Computed values

Br2 I2 O1 W1 (P1̄), P1̄ configuration, 71% heteroatomic pairs by rev-vdW-DF2 => volume 28.8 Å³/atom
Ge1 S1 U1 (P4/nmm) by MACE-MPA-0 (machine-learned potential) => volume 19.6 Å³/atom; vs experimental value: volume = 20.11 Å³/atom (diffraction)
Ge4 Hf1 Ni6 (P6̄m2) by vdW-DF2 => volume 14.5 Å³/atom
Bi1 Ge3 Sc1 Te6 (R3m) by DFT-LDA => volume 28.3 Å³/atom
Ni1 O6 S1 Sr1 (P312) by r2SCAN meta-GGA => volume 11.5 Å³/atom
Ca1 Cl6 Si1 (Fm3̄m) by DFT-LDA => volume 28.4 Å³/atom
Mn1 Ni6 Zr1 (P4/mmm) by r2SCAN+rVV10 => volume 11.9 Å³/atom
Cu2 S2 Se2 Sn1 Zn1 (Fmm2) by CAM-B3LYP => volume 22.0 Å³/atom